Simulation summary

Calculations on monoclinic C2H4Sb4 (space group #9) (at 4.5 GPa) with rVV10 (remark: without LO-TO splitting) yield a highest zone-center phonon of 2937 cm-1.
Calculations on tetragonal strontium platinum lithium arsenide (Sr2Pt3LiAs4) (space group #115) with DFT (PBEsol) (remark: without LO-TO splitting) yield a highest zone-center phonon of 381 cm-1.
With SevenNet-l3i5 (machine-learned potential), we obtain for tetragonal ordered Mg0.2Zn0.8S0.2Te0.8 (space group #119) (remark: without LO-TO splitting) a highest zone-center phonon of 269 cm-1.
Calculations on ReSSe (space group Cm) with rev-vdW-DF2 (remark: without LO-TO splitting) yield a highest zone-center phonon of 383 cm-1.
Calculations on tetragonal Bi2GdO4Cl (space group #123) (-1% equibiaxial strain in (001)) with HSE06 hybrid DFT (remark: without LO-TO splitting) yield a highest zone-center phonon of 560 cm-1.
Calculations on CdHg2Zn2S5 (space group R3m) with SevenNet-l3i5 (machine-learned potential) (remark: without LO-TO splitting) yield a highest zone-center phonon of 308 cm-1.
With PET-OMat-S (machine-learned potential), we obtain for Ni2AgCu3 (space group P4/mmm) (remark: without LO-TO splitting) a highest zone-center phonon of 266 cm-1.
With SevenNet-0 (machine-learned potential), we obtain for Sc2GeTe4 (space group Fd-3m) (remark: without LO-TO splitting) a highest zone-center phonon of 186 cm-1.
With PET-OMat-S (machine-learned potential), we obtain for orthorhombic Al2B3As3Sb2 (space group #44) (remark: without LO-TO splitting) a highest zone-center phonon of 588 cm-1.
With PET-MAD-S 1.6 (machine-learned potential), we obtain for tetragonal Hf2RhHg3 intermetallic (space group #99) (remark: without LO-TO splitting) a highest zone-center phonon of 172 cm-1.
With PET-OMat-S (machine-learned potential), we obtain for cubic HfAgCuAl intermetallic (space group #216) (remark: without LO-TO splitting) a highest zone-center phonon of 223 cm-1.
Calculations on tetragonal Pt3AgIn2 intermetallic (space group #123) with DFT (PBEsol) (remark: without LO-TO splitting) yield a highest zone-center phonon of 178 cm-1.
With PET-OMAD-S (machine-learned potential), we obtain for tetragonal titanium vanadium germanide (Ti4VGe3) (space group #140) (remark: without LO-TO splitting) a highest zone-center phonon of 338 cm-1.
With r2SCAN meta-GGA, we obtain for tetragonal MnFe4Co2Pd intermetallic (space group #139) (remark: without LO-TO splitting) a highest zone-center phonon of 312 cm-1.
With MACE-MPA-0 (machine-learned potential), we obtain for hexagonal hafnium vanadium antimonide (Hf6VSb2) (space group #189) (remark: without LO-TO splitting) a highest zone-center phonon of 166 cm-1.
Calculations on 2H delafossite GaCuO2 (uniaxially strained by -1% along [0001]) with DFT (PBEsol) (remark: without LO-TO splitting) yield a highest zone-center phonon of 767 cm-1. Measurements on unstrained GaCuO2 (rhombohedral delafossite, R-3m) find a highest zone-centre phonon of 729 cm⁻¹ (Raman spectroscopy).
Calculations on CO2-III (space group Cmce) with rVV10 (remark: without LO-TO splitting) yield a highest zone-center phonon of 2294 cm-1. Experimentally, CO2 (alpha-CO2 (cubic), Pa-3) has a highest zone-centre phonon of 2344 cm⁻¹ (film, 65 K, infrared transmission spectroscopy).
With MEAM (force field), we obtain for tetragonal CrCo5 intermetallic (space group #123) (remark: without LO-TO splitting) a highest zone-center phonon of 240 cm-1.
With PET-OMat-S (machine-learned potential), we obtain for trigonal InGa2NAs2 (space group #156) (remark: without LO-TO splitting) a highest zone-center phonon of 537 cm-1.
Calculations on monoclinic YNiIn intermetallic (space group #12) with DFT (PBEsol) (remark: without LO-TO splitting) yield a highest zone-center phonon of 216 cm-1.
Calculations on monoclinic LaY2Ni4Zn2 intermetallic (space group #12) with MACE-MPA-0 (machine-learned potential) (remark: without LO-TO splitting) yield a highest zone-center phonon of 229 cm-1.
With DFT (PBEsol), we obtain for orthorhombic CaYIr2Ga intermetallic (space group #44) (remark: without LO-TO splitting) a highest zone-center phonon of 233 cm-1.
With EAM (force field), we obtain for rhombohedral Ti2Mo5 intermetallic (space group #166) (remark: without LO-TO splitting) a highest zone-center phonon of 293 cm-1.
With PET-OMat-S (machine-learned potential), we obtain for tetragonal TiV3Mo8 intermetallic (space group #115) (remark: without LO-TO splitting) a highest zone-center phonon of 361 cm-1.
Calculations on monoclinic MnWCo3 intermetallic (space group #9) with PET-OMat-S (machine-learned potential) (remark: without LO-TO splitting) yield a highest zone-center phonon of 277 cm-1.
With DFT (PBEsol), we obtain for tetragonal ordered SnSe0.5Te0.5 (space group #123) (in the unit cell of Ge2SeTe) (remark: without LO-TO splitting) a highest zone-center phonon of 175 cm-1.
Calculations on hexagonal InSeBr (space group #186) with PBEsol+D3 (remark: without LO-TO splitting) yield a highest zone-center phonon of 224 cm-1.
With PET-MAD-S 1.6 (machine-learned potential), we obtain for trigonal strontium indium aluminum fluoride (SrInAlF6) (space group #149) (remark: without LO-TO splitting) a highest zone-center phonon of 550 cm-1.
With PET-OMAD-S (machine-learned potential), we obtain for orthorhombic magnesium silver tin sulfide (MgAg2SnS4) (space group #23) (remark: without LO-TO splitting) a highest zone-center phonon of 370 cm-1.
Calculations on AgY3As2Te2 (space group P-4m2) with PET-MAD-S 1.6 (machine-learned potential) (remark: without LO-TO splitting) yield a highest zone-center phonon of 243 cm-1.
With PET-OMat-S (machine-learned potential), we obtain for orthorhombic ordered K0.2Na0.8Br (space group #71) (remark: without LO-TO splitting) a highest zone-center phonon of 172 cm-1.
Calculations on Ba6SnSiO2 (space group P4/mmm) with SG4 (remark: without LO-TO splitting) yield a highest zone-center phonon of 297 cm-1.